DFT results

HfSiO4 in Fmmm | DFT (r2SCAN) | volume 23 Å³ per atom [measured: HfSiO4 (I41/amd): volume = 10.73 Å³/atom (diffraction)]
Na2SrV4 in Ima2 | DFT (PBE) | volume 26 Å³ per atom
Rb2FBr in P4/mbm, +0.5% [100] uniaxial strain | MACE-MPA-0 (machine-learned potential) | volume 33 Å³ per atom
AgInCuSn in Pm, external pressure of 0.5 GPa | SCAN | density of states within about 0.2 eV of the Fermi level 0.337 states/eV per atom
CsPbI2Br perovskite in P4/mmm | DFT (r2SCAN) | hole mass (harmonic mean over directions) 0.162 m_e
InN in P-6m2, P-6m2 starting geometry | PET-OMat-S (machine-learned potential) (remark: doubtful: it includes the strain energy of another functional's geometry) | energy of formation 0.4 eV per atom [measured: InN (wurtzite, P63mc): formation enthalpy = -4.6 kcal/mol, or -0.0997 eV/atom (298 K)]
Gd2Au2GaBi in P-6m2 | PBEsol+U | density of states at the Fermi level 0.561 states/eV per atom | spin polarisation near the Fermi level 5.53 % | largest spin moment on one atom 7.006 μB
NaLiTa2O6 in R3, -3% (10-10) biaxial strain | AM05 (remark: doubtful) | hole mass (harmonic mean over directions) 2.474 m_e